TlAlF4 (P4/mmm): theory against experiment

### Volume
| source | value | notes |
|---|---|---|
| expt. | 13.87 Å³/atom | diffraction |
| BEEF-vdW | 15.22 Å³/atom | calculated |
| SevenNet-l3i5 (machine-learned potential) | 14.78 Å³/atom | calculated |
| PET-OMAD-S (machine-learned potential) | 14.09 Å³/atom | calculated |
| PET-MAD-S 1.6 (machine-learned potential) | 13.93 Å³/atom | calculated |
| HSE06 | 14.41 Å³/atom | calculated |
| rev-vdW-DF2 | 14.32 Å³/atom | calculated |
| PBEsol | 14 Å³/atom | calculated |
| SevenNet-0 (machine-learned potential) | 14.79 Å³/atom | calculated |
| RPBE | 15.55 Å³/atom | calculated |
| LDA | 13.3 Å³/atom | calculated |
| r2SCAN+SOC | 13.97 Å³/atom | calculated |
| r2SCAN+rVV10 | 13.74 Å³/atom | calculated |
| r2SCAN | 13.99 Å³/atom | calculated |

### Lattice constant a
| source | value | notes |
|---|---|---|
| expt. | 3.649 Å | diffraction |
| expt. | 3.659 Å | diffraction |
| expt. | 3.616 Å | diffraction |
| r2SCAN | 3.638 Å | calculated |
| PBEsol | 3.646 Å | calculated |
| HSE06 | 3.665 Å | calculated |

### Density
| source | value | notes |
|---|---|---|
| expt. | 6.09 g/cm³ | tetragonal |
| r2SCAN+rVV10 | 6.19 g/cm³ | calculated |
| HSE06 | 5.903 g/cm³ | calculated |
| r2SCAN | 6.08 g/cm³ | calculated |
| rev-vdW-DF2 | 5.94 g/cm³ | calculated |
| PBEsol | 6.075 g/cm³ | calculated |

### Lattice constant c
| source | value | notes |
|---|---|---|
| expt. | 6.438 Å | diffraction |
| expt. | 6.38 Å | H0_8 |
| expt. | 6.37 Å | KAlF4 type |
| r2SCAN | 6.315 Å | calculated |
| HSE06 | 6.439 Å | calculated |
| PBEsol | 6.32 Å | calculated |